HSE06+BSE run on As1 Cl2 F1 [#8], at 4 GPa finished: refractive index n at 589 nm with electron-hole interaction = 2.348
r2SCAN run on F3 In2 Sb3 Sc2 [#5] finished: average volume per atom = 25.6 Å3/atom
PBEsol run on Ba2IrZnS6 [Fm-3m] finished: calculated bandgap = 0.00 eV
TASK run on LuNi2TaO6 [R3] (remark: doubtful) finished: effective mass of electrons = 3.90 m_0
OFR2 run on Au2 Co1 Ga2 [#156] finished: total magnetic moment per atom = 0.18 μB per atom
BLYP run on As4 B1 Ga4 Sb1 [#160], on the lattice of Ga4BP4Sb finished: electronic DOS in a window of about ±0.2 eV centered on the Fermi energy = 0.047 states/eV per atom
PBEsol run on ScNb4 [C2/m] finished: electronic DOS in a window of about ±0.2 eV centered on the Fermi energy = 1.288 states/eV per atom
r2SCAN run on Ga4NAs3 [Pmm2] finished: formation enthalpy = -0.33 eV atom⁻¹
LDA run on Mn3 Pd1 Ti4 [#123] finished: electronic DOS in a window of about ±0.2 eV centered on the Fermi energy = 0.762 states/eV per atom, spin polarization near the Fermi level = -19.86 %, highest spin moment of any atom = 0.304 μB
r2SCAN run on Ir4 Mg1 Sc1 [#216], +1% uniaxial strain along [111] finished: average volume per atom = 16.5 Å3/atom
PET-MAD-S 1.6 (machine-learned potential) run on S4 Sn1 Sr3 [#221] finished: softest optical mode frequency at q = 0 (negative if unstable) = -139.8 cm^-1
PBEsol run on InGa3Al4N8 [P3m1] finished: average volume per atom = 11.4 Å3/atom
r2SCAN run on Pb2HfZrO6 [P4/mmm] finished: average volume per atom = 14.2 Å3/atom
PBEsol run on RbK2Cu3Sb2 [R-3m] (remark: doubtful) finished: effective mass of electrons = 0.32 m_0
r2SCAN run on Ru3 V5 [#123], +2.25% biaxial strain in the (001) plane, other dimensions held finished: electronic DOS in a window of about ±0.2 eV centered on the Fermi energy = 1.112 states/eV per atom, E_strained − E_unstrained = 23.60 meV per atom, average in-plane stress (tensile positive) = 12.11 GPa
AFQMC run on B2 MgO, at 8 GPa finished: average volume per atom = 8.6 Å3/atom; vs experimental value: MgO (Fm-3m) at ambient pressure: volume 9.33 Å³/atom (diffraction)
PBEsol run on Ga4Al4P5As3 [Pmm2], at 8 GPa finished: average volume per atom = 19.5 Å3/atom
PBEsol run on Al2 S1 Se2 [#109], -3.6% uniaxial strain along [110], other dimensions held finished: calculated lowest direct band-gap energy E_dir = 2.317 eV
PET-OMat-S (machine-learned potential) run on NbMoSe4 [P-3m1] (remark: doubtful: it includes the strain energy of another functional's geometry) finished: formation enthalpy = -0.74 eV atom⁻¹
PBEsol run on Pd1 Pt3 Y2 Zn2 [#156] (remark: without LO-TO splitting) finished: highest-frequency Γ mode without LO–TO splitting = 199 cm^-1
PBEsol run on Ge4Si7C [P3m1] finished: formation enthalpy = 0.22 eV atom⁻¹
PET-MAD-S 1.6 (machine-learned potential) run on Al3 B1 In1 Sb5 [#160] finished: Voigt–Reuss–Hill shear modulus = 28.76 GPa, modulus of elasticity (Hill average) = 73.13 GPa, elastic stiffness coefficient c11 = 91.02 GPa, elastic stiffness coefficient c12 = 31.87 GPa, elastic stiffness coefficient c13 = 29.56 GPa, elastic stiffness coefficient c33 = 117.7 GPa
PBEsol run on In1 O1 Ti3 [#63], at 3 GPa finished: calculated bandgap = 0.00 eV
sX-LDA run on In2 Se1 Te1 [#156] finished: calculated bandgap = 0.47 eV